| formula | symmetry | system | theory | result | lab value |
|---|---|---|---|---|---|
| MoSn2S6 | R-3 | -1.5% uniaxial strain along [0001] | rev-vdW-DF2 | lattice constant a 6.410 Å; lattice constant c 16.26 Å; density 4.525 g/cm³; mean distance to the nearest neighbour 2.467 Å; shortest distance from Sn to its first shell of neighbours 2.625 Å; longest distance from Sn to its first shell of neighbours 2.625 Å | - |
| YAgSi₂O₆ | P4/mmm | external pressure of 4 GPa | DFT-PBEsol | lattice constant a 3.554 Å; lattice constant c 7.210 Å; density 6.363 g/cm³; mean distance to the nearest neighbour 1.918 Å; mean distance from the Ag site to its 12 nearest neighbours 2.594 Å | - |
| Pb₂TiSnO₆ (lead titanium tin oxide) | P4mm | +3.6% biaxial strain parallel to (110) | DFT-PBEsol | lattice constant a 4.019 Å; lattice constant c 8.468 Å; density 8.235 g/cm³; mean distance to the nearest neighbour 2.081 Å; shortest distance from Pb to its first shell of neighbours 2.529 Å; longest distance from Pb to its first shell of neighbours 3.157 Å | - |
| SiSn | Pmma | - | DFT (LDA) | lattice constant a 4.147 Å; lattice constant b 4.221 Å; lattice constant c 5.978 Å; density 4.659 g/cm³; mean distance to the nearest neighbour 2.496 Å; shortest distance from Si to its first shell of neighbours 2.418 Å | - |
| Ca3Ag3P2As | P-6 | -2% uniaxial strain along [1-100] | DFT-PBEsol | lattice constant a 6.891 Å; lattice constant c 4.197 Å; density 5.519 g/cm³; mean distance to the nearest neighbour 2.712 Å; shortest distance from Ag to its first shell of neighbours 2.595 Å; longest distance from Ag to its first shell of neighbours 3.326 Å | - |
| CoFe intermetallic | Pm3̄m | +1% [111] uniaxial strain | DFT-PBEsol | lattice constant a 2.802 Å; density 8.661 g/cm³; mean distance to the nearest neighbour 2.420 Å; shortest distance from Co to its first shell of neighbours 2.420 Å; longest distance from Co to its first shell of neighbours 2.447 Å; mean transverse strain -0.224 % | unstrained CoFe (CsCl type, Pm-3m): a = 2.857 Å; unstrained CoFe (wairauite, Pm-3m): density 8.23 g/cm³ (calculated from X-ray cell) |
| CsNi₂F₇ (cesium nickel fluoride) | Cmmm | - | PBE+U | lattice constant a 6.376 Å; lattice constant b 12.88 Å; lattice constant c 3.833 Å | - |
| TaMoSe₄ (tantalum molybdenum selenide) | - | two-dimensional crystal, uniaxially strained in-plane by +2%, normal to a shortest lattice vector | DFT-r2SCAN | lattice constant a 3.391 Å; lattice constant b 6.029 Å; mean distance to the nearest neighbour 2.563 Å; height between the outermost atoms 3.308 Å; shortest distance from Se to its first shell of neighbours 2.553 Å; longest distance from Se to its first shell of neighbours 2.609 Å | - |
| Ge₅Si₃ | R3m | -1.5% biaxial strain parallel to (0001) | DFT (LDA) | lattice constant a 3.858 Å; lattice constant c 77.16 Å; density 4.481 g/cm³; mean distance to the nearest neighbour 2.371 Å; shortest distance from Si to its first shell of neighbours 2.348 Å; longest distance from Si to its first shell of neighbours 2.382 Å | - |
| GaAlIn₄As₂Sb₄ | Cm | -0.5% biaxial strain parallel to (010) | DFT-PBEsol | lattice constant a 7.595 Å; lattice constant b 13.33 Å; lattice constant c 7.597 Å; density 5.473 g/cm³; mean distance to the nearest neighbour 2.607 Å; shortest distance from Al to its first shell of neighbours 2.531 Å | - |
| In₃GaSe₄ (indium gallium selenide) | P3m1 | +1% biaxial strain parallel to (0001) | PBE+D3(BJ) | lattice constant a 3.994 Å; lattice constant c 16.45 Å; density 5.335 g/cm³; mean distance to the nearest neighbour 2.620 Å; shortest distance from In to its first shell of neighbours 2.621 Å; longest distance from In to its first shell of neighbours 2.783 Å | - |
| aluminium trichloride | R3̄c | - | DFT-PBE | lattice constant a 6.043 Å; lattice constant c 16.09 Å; density 2.611 g/cm³; mean distance to the nearest neighbour 2.362 Å; shortest distance from Al to another atom 2.362 Å | AlCl3 (hexagonal): density 2.44 g/cm³ (298 K, fused) |
| HfTiMoN₃ (hafnium titanium molybdenum nitride) | P3m1 | - | DFT-PBEsol | lattice constant a 3.062 Å; lattice constant c 7.517 Å; density 9.912 g/cm³; mean distance to the nearest neighbour 2.152 Å; shortest distance from Hf to its first shell of neighbours 2.189 Å; longest distance from Hf to its first shell of neighbours 2.202 Å | - |
| CdSn3O4 | P4mm | - | rVV10 | lattice constant a 3.966 Å; lattice constant c 9.465 Å; density 5.939 g/cm³; mean distance to the nearest neighbour 2.249 Å | - |
| cubic dirubidium selenide | - | - | DFT-PBEsol | lattice constant a 7.956 Å; density 3.296 g/cm³; mean distance to the nearest neighbour 3.445 Å | a = 8.019 Å (diffraction), density 3.22 g/cm³ (cubic, 298 K) |
| niobium dioxide fluoride | P4/mmm | - | DFT-r2SCAN | lattice constant a 3.853 Å; lattice constant c 4.088 Å; density 3.938 g/cm³; mean distance to the nearest neighbour 1.956 Å | NbO2F (Pm-3m): density 4 g/cm³ |